Simulation summary

Task: estimate the r2SCAN+rVV10 result for (ClO2)BF4 (Cc, #9).
Answer: cell volume per atom 12 A^3/atom
Experiment gives it a volume of 14.11 Å³/atom (diffraction).

Q: What does r2SCAN+rVV10 give for ScSnTe3 (P2_1/m, #11)?
A: The normalized first moment of the occupied Te 5s projected density of states about EF is -10.86 eV, the occupation n_5p per Te atom is 4.4 and the normalized first moment of the occupied Te 5p projected density of states about EF is -2.26 eV.

Task: estimate the DFT (r2SCAN) result for SrIrO3 (P6_3/mmc, #194).
Answer: total DOS at the Fermi energy calculated with SOC 0.37 per eV per atom

Q: What does DFT (r2SCAN) give for Ag4SF4 (C2/m, #12)?
A: The visible light transmittance of a 10 nm film is 79 %, the hyperbolic window width is 0.31 eV and the mean interband ε″ (800–2500 nm) is 8.4.

Q: What does r2SCAN+rVV10 give for Ba2BeUS5 (Cmc2_1, #36)?
A: The total magnetic moment per atom is 0.0 μB per atom.

Q: What does DFT (r2SCAN) give for NaPtIO6 (P-31c, #163)?
A: The average Bader charge of Na is 0.91 e, the average Bader charge of Pt is 1.67 e, the average Bader charge of I is 3.47 e and the average Bader charge of O is -1.01 e.

Q: What does DFT (r2SCAN) give for Pd7GaTe2 (I4/mmm, #139)?
A: The mean interband ε″ (800–2500 nm) is 45.

Q: What does DFT (r2SCAN) give for Y2Rh6B (Fm-3m, #225)?
A: The ε2 at 3 eV excluding the intraband (Drude) term is 12 and the ε2 at 5 eV excluding the intraband (Drude) term is 11.

Task: estimate the r2SCAN+rVV10 result for C10H12ClNO3S (P-1, #2).
Answer: occupation n_2p per N atom 4.0, mean energy of the filled nitrogen 2p states measured from the valence band edge -5.41 eV, occupation n_3p per S atom 1.6, mean energy of the filled sulfur 3p states measured from the valence band edge -7.43 eV, occupation n_3p per Cl atom 5.0 and mean energy of the filled chlorine 3p states measured from the valence band edge -2.71 eV

Task: estimate the r2SCAN+rVV10 result for C22H26CuF6N6O2Si (P-1, #2).
Answer: occupation n_2p per N atom 3.6, mean energy of the filled nitrogen 2p states measured from the valence band edge -5.41 eV, occupation n_1s per H atom 0.6, mean energy of the filled hydrogen 1s states measured from the valence band edge -6.12 eV, occupation n_3d per Cu atom 9.3 and mean energy of the filled copper 3d states measured from the valence band edge -2.15 eV

Q: What does DFT (r2SCAN) give for TbCoSi2 (Cmcm, #63) (remark: metallic, and in good metals electrons carry most of the heat)?
A: The electronic thermal conductivity from the Wiedemann–Franz law at room temperature is 29 W m-1 K-1, the Pugh's ductility index (B/G) is 2.00, the longitudinal elastic wave velocity (vl) is 5.63 km s⁻¹, the transverse elastic wave velocity vt is 3.08 km s⁻¹, the average speed of sound is 3.43 km s⁻¹, the ΘD is 405 K and the minimum lattice contribution to the thermal conductivity is 1.0 W m-1 K-1.

Q: What does DFT (r2SCAN) give for CaCo2SiB (I4mm, #107)?
A: The cell volume per atom is 14 A^3/atom.

Task: estimate the DFT (r2SCAN) result for ZrVCr (Imma, #74).
Answer: maximum local spin magnetic moment μ_spin within a sphere 2.27 μ_B, avg. spin splitting (VBM − 1 eV to VBM) 0.125 eV, mean spin-splitting energy over the first 1 eV of the unoccupied bands 0.13 eV, maximum spin polarisation of the current 33 % and altermagnetic stabilisation energy, min E_other − min EAM 16 meV per magnetic atom

Task: estimate the DFT (r2SCAN) result for ZrMoAl (Amm2, #38).
Answer: ρλ product along the least favorable axis 21.7 ×10⁻¹⁶ Ω m²

Task: estimate the DFT (r2SCAN) result for Sc4CuZn2Ga (R-3m, #166).
Answer: ΔEf -0.4 eV per atom

Task: estimate the r2SCAN+rVV10 result for HgAsP (P-1).
Answer: occupation n_5d per Hg atom 10, normalized first moment of the occupied Hg 5d projected density of states about EF -7.13 eV, occupation n_4s per As atom 1.8, normalized first moment of the occupied As 4s projected density of states about EF -11.11 eV, occupation n_4p per As atom 3.3 and normalized first moment of the occupied As 4p projected density of states about EF -4.31 eV

Task: estimate the r2SCAN+rVV10 result for C6HOF5 (P21/c).
Answer: closest H–O contact distance 0.98 Å, closest C–F contact distance 1.33 Å and closest C–O contact distance 1.35 Å

Q: What does DFT (r2SCAN) give for La2Pt4Sn3Ge (P-4m2, #115)?
A: The occupation n_5s per Sn atom is 1.4, the normalized first moment of the occupied Sn 5s projected density of states about EF is -8.04 eV, the occupation n_5p per Sn atom is 2.7, the normalized first moment of the occupied Sn 5p projected density of states about EF is -3.45 eV, the occupation n_4s per Ge atom is 1.5 and the normalized first moment of the occupied Ge 4s projected density of states about EF is -8.93 eV.

Task: estimate the hybrid DFT (HSE06) result for ScU3O10 (P-1, #2).
Answer: theoretical electronic band gap 2.7 eV

Q: What does DFT (r2SCAN) give for Ba3Fe3N5 (P-1, #2)?
A: The total magnetic moment per atom is 0.0 μB per atom.

Task: estimate the DFT (r2SCAN) result for NiAgSn6 (R-3, #148).
Answer: ε2 at 3 eV excluding the intraband (Drude) term 11 and ε2 at 5 eV excluding the intraband (Drude) term 3.1

Q: What does DFT (r2SCAN) give for La2Ni2Zn (Immm)?
A: The La-5d N(EF) per eV per La atom is 0.96, the La-4f N(EF) per eV per La atom is 0.097, the Ni-3d N(EF) per eV per Ni atom is 0.48 and the Zn-3d N(EF) per eV per Zn atom is 0.011.

Q: What does DFT (r2SCAN) give for Ba3Ga2GeSi (Imm2)?
A: The average Bader charge of Ba is 1.17 e, the average Bader charge of Ga is -0.45 e, the average Bader charge of Ge is -1.32 e and the average Bader charge of Si is -1.29 e.

Task: estimate the r2SCAN+rVV10 result for Tb4SiBr6 (Pbam).
Answer: ΔEf -1.8 eV per atom

Task: estimate the r2SCAN+rVV10 result for K2Pa2USe6 (C2/m, #12).
Answer: Vzz(K) -1.17 ×10²¹ V/m², electric field gradient asymmetry η at the potassium nucleus 0.06, magnitude of the K quadrupole coupling constant 1.71 MHz and highest nuclear quadrupole resonance frequency of potassium 0.855 MHz

Task: estimate the DFT (r2SCAN) result for CaMgAl3 (I-4m2).
Answer: wavelength at the reflectance minimum 520 nm and reflectance at the dip minimum 56 %

Task: estimate the DFT (r2SCAN) result for Mn3As2 (C2/m, #12).
Answer: ρλ product along the least favorable axis 106 ×10⁻¹⁶ Ω m²

Q: What does r2SCAN + SOC give for Sr2TeAt2 (P-3m1)?
A: The VB spin splitting is 0.00 meV, the valence-band linear Rashba/Dresselhaus spin-splitting coefficient is 0.00 eV Å, the energy separation of the spin-split conduction bands is 0.00 meV and the k-linear conduction-band spin-splitting coefficient is 0.00 eV Å.

Task: estimate the DFT (r2SCAN) result for Ta2Rh3Zn (P-3m1).
Answer: average Bader volume of Ta 13.4 Å^3, average Bader volume of Rh 17.4 Å^3 and average Bader volume of Zn 11.0 Å^3

Q: What does DFT (r2SCAN) give for K6PaO6 (R-3, #148)?
A: The saturation magnetisation μ_0M_s is 0.046 T.

Task: estimate the r2SCAN+rVV10 result for RbMgRhCl6 (P312, #149).
Answer: occupation n_4p per Rb atom 6.0, mean energy of the filled rubidium 4p states measured from the valence band edge -9.45 eV, occupation n_4d per Rh atom 7.6, mean energy of the filled rhodium 4d states measured from the valence band edge -1.93 eV, occupation n_3p per Cl atom 5.5 and mean energy of the filled chlorine 3p states measured from the valence band edge -2.50 eV

Q: What does DFT (r2SCAN) give for HfZrPd4In2 (P-6m2, #187)?
A: The lightness (L*) is 73, the CIELAB red-green coordinate a* is -7, the yellowness (b*) is -4 and the chroma C* is 8.